Calculated properties

CrPd6Ga (P4/mmm) was studied in PBEsol, where its lattice constant a equals 3.852 Å and its lattice constant c equals 7.671 Å.

Zn substituting for Ga in Ga2Al2AsSb3 (P-4m2) (1 in 8) was studied in r2SCAN, where its lattice constant a equals 4.255 Å, its lattice constant c equals 12.16 Å, its mean distance from the doped site to its 4 nearest neighbours equals 2.567 Å and its change in volume per atom equals -0.272 %.

C1 Pu1 Ru3 (Pm-3m) was studied in PBEsol, where its lattice constant a equals 4.107 Å. Experimentally, it has a = 4.136 Å (polycrystal, X-ray diffraction).

Within r2SCAN, a substitutional Ca impurity at the K site in ordered Cs0.5K0.5O (C2/c) (1 in 8) is found to have a lattice constant a of 7.228 Å, a lattice constant b of 7.650 Å, a lattice constant c of 6.958 Å, a mean distance from the doped site to its 4 nearest neighbours of 2.330 Å and a change in volume per atom of 3.604 %.

Within r2SCAN, Hf substituting for Ti (site 2 of 3) in TiCu2Al (P4mm) (1 in 12) is found to have a lattice constant a of 3.074 Å, a lattice constant c of 17.45 Å, a mean distance from the doped site to its 14 nearest neighbours of 2.909 Å and a change in volume per atom of 0.861 %.

Within rVV10, a substitutional Sb impurity at the Ta site in Hf2 S4 Ta1 Te2 (P3m1) (1 in 4) is found to have a lattice constant a of 3.755 Å, a lattice constant c of 18.52 Å, a mean distance from the doped site to its 3 nearest neighbours of 2.730 Å and a change in volume per atom of 3.162 %.

Within r2SCAN, Mg2SiO4 (P-3m1) is found to have a lattice constant a of 5.939 Å and a lattice constant c of 4.777 Å.

Hg substituting for Mg in MgLa2Cu4Si3 (P-4m2) (1 in 4) was studied in r2SCAN, where its lattice constant a equals 4.200 Å, its lattice constant c equals 10.12 Å, its mean distance from the doped site to its 4 nearest neighbours equals 2.551 Å and its change in volume per atom equals 0.369 %.

Hf1 Sb1 Sc1 (P4/nmm) was studied in r2SCAN, where its lattice constant a equals 4.202 Å and its lattice constant c equals 7.761 Å.

Within r2SCAN, In1 O6 Sc3 (Cm) is found to have a lattice constant a of 11.94 Å, a lattice constant b of 3.192 Å, a lattice constant c of 6.813 Å and a β of the conventional cell of 106.8 °.

A (110) film of MnRhTe (about 11 Å thick (on the ordered crystal's own axes)) was studied in PBEsol, where its lattice constant a equals 4.285 Å, its lattice constant b equals 6.060 Å, its mean distance to the nearest neighbour equals 2.559 Å and its height between the outermost atoms equals 8.871 Å.

Within r2SCAN+rVV10, S substituting for Te (next to 6 Bi) in SnGeBi2Te5 (R3m) (1 in 20) is found to have a lattice constant a of 4.303 Å, a lattice constant c of 54.79 Å, a mean distance from the doped site to its 6 nearest neighbours of 3.101 Å and a change in volume per atom of -1.409 %.